DFT results

monoclinic NaHSe (C2/m, No. 12) by optB88-vdW (remark: doubtful) => hole mass (harmonic mean over directions) 1.224 m_e
CO2 (P42/mnm) by rVV10 (remark: doubtful) => hole mass (harmonic mean over directions) 3.193 m_e
C6H4F8N2O6 (P-1) by r2SCAN+D3(BJ) (remark: doubtful) => hole mass (harmonic mean over directions) 6.276 m_e
cubic Xe (Im-3m, No. 229) by TASK (remark: doubtful) => hole mass (harmonic mean over directions) 2.602 m_e
orthorhombic ZrS3 (Cmcm, No. 63), at a pressure of 1.5 GPa by LDA => hole mass (harmonic mean over directions) 1.205 m_e [measured: ZrS3 (P21/m) at ambient pressure: hole mass 0.49 m_e (along a, nano-ARPES)]
CsPH (P1) by PBEsol (remark: doubtful) => hole mass (harmonic mean over directions) 2.628 m_e
C4H12Si (Pnma), at 8 GPa by r2SCAN+D3(BJ) => hole mass (harmonic mean over directions) 1.291 m_e
tetragonal CaC4O4 (I4_1/amd, No. 141), uniaxial ε_[100] = +1.6%, ε⊥ = 0 by r2SCAN (remark: doubtful) => hole mass (harmonic mean over directions) 3.447 m_e